Simulation summary

We ran r²SCAN+D3(BJ) on InGa4AlAs6 [Pmm2] (on the lattice of InGa4AlP6) and found that its calculated band gap is 1.48 eV.

We ran DFT (PBEsol) on AlAs4B3 [R3m, rhombohedral] (uniaxial [1-100] strain of +3%) and found that its volume is 16.0 Å³ per atom.

We ran PET-OMAD-S+D3(BJ) (machine-learned potential) on sulfur (S) [P21/c, monoclinic] (uniaxial [001] strain of -2.4%) and found that its volume is 21.7 Å³ per atom. In the lab, unstrained S (Fddd) shows a volume of 25.78 Å³/atom (diffraction).

We ran PBEsol+D3 on Al6SSe5 [P3m1, trigonal] (biaxially strained by -1.5% in the (0001) plane) and found that its electron effective mass is 0.53 electron masses.

When SrPbCr2O8 [I-4m2] is calculated with HSE06 hybrid DFT, the calculated smallest direct gap is 4.012 eV, the shear modulus (Hill average) is 18.67 GPa, the Young's modulus (Hill average) is 50.78 GPa, the elastic constant C11 is 100.5 GPa, the elastic constant C12 is 16.66 GPa and the elastic constant C13 is 42.48 GPa.

When BaCa3S4 [Cmmm, orthorhombic] (ordered variant in P2/m) is calculated with PET-OMat-S (machine-learned potential), the volume is 26.0 Å³ per atom.

We ran HSE06 hybrid DFT on AuC2Na [P4/mmm, tetragonal] (biaxially strained by +1% in the (001) plane) and found that its calculated band gap is 2.14 eV.

When C28H22O2S4 [P21/c, monoclinic] is calculated with HLE17, the calculated band gap is 1.30 eV.